Simulation summary

Crystal  Symmetry  System  Functional  Remark  Result  experiment
ordered Sn₀.₂₅Si₀.₇₅O₂  C2, monoclinic  -  rigid-ion Morse (force field)  -  volume 15 Å³/atom  -
SnTiSi₂O₈  Immm, orthorhombic  -  MACE-MPA-0 (machine-learned potential)  -  shear modulus (Hill average) 135.2 GPa; Young's modulus (Hill average) 338.2 GPa; Poisson's ratio (Hill average) 0.251; longitudinal speed of sound in a polycrystal 9.028 km/s; transverse speed of sound in a polycrystal 5.209 km/s; elastic Debye temperature 806.3 K  -
GaInSe₃  C2/m, monoclinic  -  DFT-r2SCAN  -  formation energy -0.5 eV/atom  -
Sn₂GeMgO₄  -  sheet, uniaxial Δa/a0 = +1.6% at fixed transverse dimensions, with a the shortest lattice vector  r2SCAN+rVV10  -  calculated band gap 2.8 eV  -
α-PbO2  Pbcn  -  DFT (LDA)  doubtful: it relaxed to a cell whose proportions differ from the given one's by over 8%  volume 13 Å³/atom  volume 13.49 Å³/atom (diffraction)
Ga₂In₃YN₆  P3m1, trigonal  -  DFT-PBEsol  -  formation energy -0.2 eV/atom  -
Ga4Al4N7As  Cm  -  DFT-PBEsol  -  density 4.800 g/cm³; mean distance to the nearest neighbour 1.934 Å; lattice constant a 21.98 Å; lattice constant b 3.225 Å; lattice constant c 5.650 Å; β of the conventional cell 104.7 °  -
ordered Cd₀.₅Zn₀.₅O  P3m1, trigonal  -  PBE+D4  -  volume 14 Å³/atom  -
CdPb₅Se₆  C2/m, monoclinic  -  SevenNet-0 (machine-learned potential)  -  formation energy -0.6 eV/atom  -
Mg2PI  P3m1  -  DFT-PBEsol  -  density 2.888 g/cm³; mean distance to the nearest neighbour 2.544 Å; lattice constant a 4.308 Å; lattice constant c 7.388 Å; mean distance from the Mg site to its first shell of neighbours 2.465 Å  -
Ni₆PtCo  Fm-3m, cubic  -  EAM (force field)  -  longitudinal speed of sound in a polycrystal 5.150 km/s; transverse speed of sound in a polycrystal 2.595 km/s; elastic Debye temperature 388.0 K  -
ordered Sn₀.₅Ge₀.₅Se  -  sheet  DFT-PBEsol  doubtful: the k-points may have missed a band edge, or a crossing of bands  calculated smallest direct gap 1.212 eV  -
Zr3Si5C8  P-4  -  DFT (LDA)  -  electron effective mass 0.43 m_e  -
KYHf2Se6  Amm2  -  PBE0@PBE  -  calculated smallest direct gap 2.361 eV  -
AgIn  P4/mmm  +2.4% biaxial strain in the (001) plane  r2SCAN+D4  -  volume 21 Å³/atom  -
Sb₂STe₂  R3m, rhombohedral  -  DFT-PBE  -  calculated smallest direct gap 0.465 eV  -
GeSe  -  sheet, +1.6% biaxial strain in its plane  DFT-PBEsol  -  ionization potential 4.6 eV  -
Ti₃MgSr₄O₁₀  I4/mmm, tetragonal  -  DFT-PBEsol  -  density 4.875 g/cm³; mean distance to the nearest neighbour 2.099 Å; lattice constant a 3.942 Å; lattice constant c 29.74 Å; shortest distance from Ti to another atom 1.968 Å  -
wurtzite CdS  -  -  DFT-PBE  -  calculated band gap 1.1 eV  band gap 2.45 eV (wurtzite, direct)
GaInNAs  R3m, rhombohedral  -  DFT-PBE  doubtful: the k-mesh, or the interpolation on it, may be too coarse  density of states within about 0.2 eV of the Fermi level 0.109 states/eV per atom  -
PtTiSe₄  -  sheet  DFT-PBE  doubtful  density of states within about 0.2 eV of the Fermi level 0.207 states/eV per atom  -
BiTeF  P6₃mc, hexagonal  -  PET-MAD-S 1.6+D3(BJ) (machine-learned potential)  -  bulk modulus 31 GPa  -
CuMgP  P-62m, hexagonal  -  DFT-r2SCAN  doubtful: it includes the strain energy of another functional's geometry  formation energy -0.5 eV/atom  -
AlPtCoTi  P4mm, tetragonal  -  DFT-PBE  -  volume 14 Å³/atom  -